First-principles data

| Formula | Symmetry | System | Method | Remark | ω_max(Γ) [cm-1] | measured |
|---|---|---|---|---|---|---|
| orthorhombic TaTi | Cmmm, orthorhombic | - | DFT (LDA) | without LO-TO splitting | 168 | - |
| orthorhombic HgS2SeZn2 | Imm2, orthorhombic | - | PET-MAD-S 1.6 (machine-learned potential) | without LO-TO splitting | 297 | - |
| rhombohedral Mo2Nb2O11 | R-3m, rhombohedral | - | PBE+D3(BJ) | without LO-TO splitting | 1001 | - |
| rutile TiO2 | P42/mnm | +1.2% biaxial strain in the (100) plane | DFT (PBEsol) | without LO-TO splitting | 785 | unstrained TiO2 (rutile, P42/mnm): highest zone-centre phonon 24.78 THz, or 826.6 cm⁻¹ (B2g mode, Raman scattering) |
| wurtzite indium mononitride | - | under biaxial strain of -3.6% in the (11-20) plane | DFT (PBE) | without LO-TO splitting | 561 | InN (F-43m): highest zone-centre phonon 457 cm⁻¹ (film, Raman scattering) |
| monoclinic S4SiSn | C2, monoclinic | - | DFT (LDA) | without LO-TO splitting | 548 | - |
| monoclinic Al4As3Sb | Cm, monoclinic | - | GFN1-xTB (tight binding) | without LO-TO splitting | 393 | - |
| monoclinic CaCdO6Si2 | C2/c, monoclinic | - | SevenNet-0 (machine-learned potential) | without LO-TO splitting | 1021 | - |
| Sr2HfTiO6 | I4/m | - | DFT (PBE) | without LO-TO splitting | 796 | - |
| tetragonal C3Hf2Ta | I4/mmm, tetragonal | - | PET-MAD-S 1.6 (machine-learned potential) | without LO-TO splitting | 620 | - |
| rhombohedral CdSSeSn | R3m, rhombohedral | using the SnGeSSe cell parameters | MACE-MPA-0 (machine-learned potential) | without LO-TO splitting | 185 | - |
| trigonal N3RuZr2 | P-3m1, trigonal | - | PET-OMAD-S (machine-learned potential) | without LO-TO splitting | 578 | - |